Q: What does PBEsol+D3 give for a gallium substitutional on silicon (site 3 of 3) in 6H-CSi (1 of 24 replaced)?
A: The calculated widest gap in the density of states around EF is 1.677 eV and the calculated HOMO-LUMO gap is 0.000 eV.
In experiments on undoped CSi (6H, P63mc), the band gap is 3.0 eV (300 K, indirect).

Task: estimate the DFT (PBE) result for a gallium substitutional on aluminum (site 1 of 3) in AlInN2 (#156) (1 of 9 replaced).
Answer: calculated widest gap in the density of states around EF 0.585 eV and calculated HOMO-LUMO gap 0.585 eV
In experiments on Al0.5In0.5N (alloy, wurtzite, P63mc), the optical gap is 2.56 eV (film, sputtered on sapphire, degenerate n-type 10^20-10^21 cm-3, Burstein-Moss shifted).

Task: estimate the SCAN result for a sheet of Ga2SeTe.
Answer: calculated widest gap in the density of states around EF 1.738 eV and calculated HOMO-LUMO gap 1.738 eV

Q: What does DFT-LDA give for a vanadium substitutional on hafnium in HfS3 (#11) (+1.5% biaxial strain in the (001) plane, 1/8 doping) (remark: doubtful)?
A: The calculated widest gap in the density of states around EF is 0.397 eV.
In the lab, undoped HfS3 (monoclinic P2_1/m, P21/m) shows a band gap of 2.45 eV (single crystal, UV-VIS absorption).

Q: What does DFT (PBE) give for AlGaInP3 (#8)?
A: The calculated widest gap in the density of states around EF is 1.474 eV and the calculated HOMO-LUMO gap is 1.474 eV.

Q: What does HSE06@PBE give for GaIn3SSe3 (#156)?
A: The calculated widest gap in the density of states around EF is 1.164 eV and the calculated HOMO-LUMO gap is 1.164 eV.

Q: What does PBE0 give for Ge2N8Si3Sn (#6)?
A: The calculated widest gap in the density of states around EF is 4.534 eV and the calculated HOMO-LUMO gap is 4.534 eV.

Q: What does HSE06@PBE give for α-quartz O2Si (#154)?
A: The calculated widest gap in the density of states around EF is 7.674 eV and the calculated HOMO-LUMO gap is 7.674 eV.
Measurements on it find a band gap of 9.0 eV (quartz, approximate).

Task: estimate the DFT (r2SCAN) result for a neutral oxygen vacancy defect (4-fold site) in M'-type O4TaY (supercell size: 24 atoms).
Answer: calculated widest gap in the density of states around EF 2.426 eV and calculated HOMO-LUMO gap 1.500 eV
Measurements on undoped O4TaY (P2/c) find a band gap of 5.1 eV (powder, absorption edge and luminescence excitation).

Q: What does PBE0 give for WZ AlAs?
A: The calculated widest gap in the density of states around EF is 3.208 eV and the calculated HOMO-LUMO gap is 3.208 eV.
Experimentally, AlAs (sphalerite, F-43m) has a band gap of 2.23 eV (298 K).

Q: What does GLLB-SC give for a neutral sulfur vacancy defect (site 5 of 6) in Mo2S6W (#8) (supercell size: 27 atoms) (remark: doubtful)?
A: The calculated widest gap in the density of states around EF is 0.537 eV.

Q: What does DFT-LDA give for AlGa4Sb5 (#44)?
A: The calculated widest gap in the density of states around EF is 0.392 eV and the calculated HOMO-LUMO gap is 0.392 eV.
Experimentally, Al0.2Ga0.8Sb (alloy, F-43m) has a band gap of 0.94 eV (300 K, cast ingot, p-type 8.6e17 to 2.8e18 cm-3, optical).

Task: estimate the hybrid DFT (HSE06) result for a neutral silicon-on-tin antisite defect (site 2 of 3) in Ge2SiSn (#8) (supercell size: 36 atoms).
Answer: calculated widest gap in the density of states around EF 0.502 eV and calculated HOMO-LUMO gap 0.502 eV

Q: What does PBE0@PBE give for Hf3SnO8 (Immm)?
A: The calculated widest gap in the density of states around EF is 5.319 eV and the calculated HOMO-LUMO gap is 5.319 eV.

Q: What does DFT (r2SCAN) give for a sheet of FePTe3?
A: The calculated widest gap in the density of states around EF is 0.350 eV and the calculated HOMO-LUMO gap is 0.350 eV.

Q: What does HSEsol give for α-LiAlO2 (R-3m)?
A: The calculated widest gap in the density of states around EF is 8.269 eV and the calculated HOMO-LUMO gap is 8.269 eV.

Q: What does DFT (PBE) give for a selenium substitutional on iodine (site 1 of 2) in I3PbTl (#63) (with 5.56% selenium)?
A: The calculated widest gap in the density of states around EF is 1.811 eV and the calculated HOMO-LUMO gap is 0.000 eV.
When undoped I3PbTl (Cmcm) is measured, the band gap is 2.3 eV.

Q: What does PBE+D3(BJ) give for Ga4SSeTe2 (#156)?
A: The calculated widest gap in the density of states around EF is 0.277 eV and the calculated HOMO-LUMO gap is 0.277 eV.

Task: estimate the HSE06@PBE result for Cd6SSe5 (Cm).
Answer: calculated widest gap in the density of states around EF 1.451 eV and calculated HOMO-LUMO gap 1.451 eV

Q: What does DFT-LDA give for AlInO3 (#74)?
A: The calculated widest gap in the density of states around EF is 1.587 eV and the calculated HOMO-LUMO gap is 1.587 eV.

Task: estimate the hybrid DFT (HSE06) result for a hafnium substitutional on scandium in NaO6ScSe2 (#62) (1 of 4 replaced).
Answer: calculated widest gap in the density of states around EF 3.389 eV, calculated HOMO-LUMO gap 1.215 eV, total spin magnetic moment of the cell 1 μ_B and maximum site-projected spin moment 0.284 μ_B
Measurements on undoped NaO6ScSe2 (Pnma) find an optical gap of 5.5 eV (298 K, UV-vis diffuse reflectance).

Task: estimate the PBE0@PBE result for LaTaO4 (Cmc21).
Answer: calculated widest gap in the density of states around EF 5.953 eV and calculated HOMO-LUMO gap 5.953 eV

Task: estimate the HSEsol result for K2O4W (#12).
Answer: calculated widest gap in the density of states around EF 6.098 eV and calculated HOMO-LUMO gap 6.098 eV

Task: estimate the HSE06@PBE result for AlBN2 (#160).
Answer: calculated widest gap in the density of states around EF 4.539 eV and calculated HOMO-LUMO gap 4.539 eV

Task: estimate the DFT (r2SCAN) result for AsBeNa (#194).
Answer: calculated widest gap in the density of states around EF 1.672 eV and calculated HOMO-LUMO gap 1.672 eV

Task: estimate the HSE06@PBE result for a neutral germanium-on-magnesium antisite defect (site 1 of 2) in GeMg2O6Sn (#146) (supercell size: 40 atoms).
Answer: calculated widest gap in the density of states around EF 2.520 eV and calculated HOMO-LUMO gap 2.438 eV

Q: What does hybrid DFT (HSE06) give for C6Si5Sn (#156)?
A: The calculated widest gap in the density of states around EF is 1.539 eV and the calculated HOMO-LUMO gap is 1.539 eV.

Task: estimate the HSE06@PBE result for a neutral S vacancy (site 4 of 4) in Zn5S4Se (Cm) (30-atom cell).
Answer: calculated widest gap in the density of states around EF 2.415 eV and calculated HOMO-LUMO gap 2.415 eV

Task: estimate the r²SCAN+D3(BJ) result for Mo4Se5S3 (Cm).
Answer: calculated widest gap in the density of states around EF 0.967 eV and calculated HOMO-LUMO gap 0.967 eV

Q: What does r²SCAN+rVV10 give for a nitrogen substitutional on oxygen in Na2O4S-V (1 of 16 replaced)?
A: The calculated widest gap in the density of states around EF is 3.432 eV and the calculated HOMO-LUMO gap is 1.508 eV.

Task: estimate the RPBE result for a neutral O vacancy in ZnRh2O4 (Fd-3m) (56-atom cell).
Answer: calculated widest gap in the density of states around EF 0.732 eV and calculated HOMO-LUMO gap 0.732 eV
Measurements on undoped ZnRh2O4 (spinel, Fd-3m) find a band gap of 2.2 eV (approximate value).

Task: estimate the hybrid DFT (HSE06) result for SSe3W2 (#156).
Answer: calculated widest gap in the density of states around EF 1.358 eV and calculated HOMO-LUMO gap 1.358 eV